Task: estimate the HSE06 result for SrAu4In2 (I4/mmm, No. 139).
Answer: volume 21.6 Å^3/atom

Q: What does GGA-PBEsol give for CaAl2Te4 (I422, No. 97) (biaxial ε∥ = +3%, (110) plane)?
A: The volume is 31.5 Å^3/atom.

Task: estimate the MACE-MPA-0 (machine-learned potential) result for CoNi2Si4 (R-3m, No. 166).
Answer: volume 13.0 Å^3/atom

Task: estimate the PET-OMAD-S+D3(BJ) (machine-learned potential) result for C7H6N2 (P2_1, No. 4).
Answer: volume 8.9 Å^3/atom
Experiment gives it a volume of 9.55 Å³/atom (110 K, diffraction).

Q: What does HSE06+D3 give for HfS2Br2 (C2/m, No. 12) (biaxial ε∥ = +1.5%, (001) plane)?
A: The volume is 27.3 Å^3/atom.

Task: estimate the rev-vdW-DF2 result for Ga2B2N3As (P3m1).
Answer: volume 12.8 Å^3/atom

Task: estimate the GGA-PBEsol result for CaRh3Ga2 (P6/mmm, No. 191).
Answer: volume 16.9 Å^3/atom

Task: estimate the r²SCAN result for BaPd2Sb2 (I4/mmm) (+1.2% uniaxial strain along [100]).
Answer: volume 25.1 Å^3/atom

Q: What does GGA-PBEsol give for LiSc2BiO6 (R3, No. 146)?
A: The volume is 11.9 Å^3/atom.

Q: What does r²SCAN give for PbSnHgTe3 (Imm2, No. 44)?
A: The volume is 31.7 Å^3/atom.

Task: estimate the GGA-PBEsol result for RhNiZnGa (F-43m, No. 216) (biaxial ε∥ = +2.4%, (110) plane).
Answer: volume 12.8 Å^3/atom

Task: estimate the PET-OMat-S (machine-learned potential) result for Sc5Ag4Al (P4/mmm, No. 123) (biaxial ε∥ = +1.5%, (100) plane).
Answer: volume 20.3 Å^3/atom

Task: estimate the PET-OMat-S (machine-learned potential) result for Ga7As6Sb (R3m).
Answer: volume 24.7 Å^3/atom

Q: What does r2SCAN+SOC give for BaSrHfS4 (Cmmm) (-0.5% biaxial strain in the (001) plane)?
A: The volume is 26.6 Å^3/atom.

Q: What does LDA give for SrAg3 (P63/mmc)?
A: The volume is 22.4 Å^3/atom.

Task: estimate the r²SCAN result for Pt (R-3m).
Answer: volume 15.4 Å^3/atom
In the lab, Pt (Fm-3m) shows a volume of 15.09 Å³/atom (diffraction).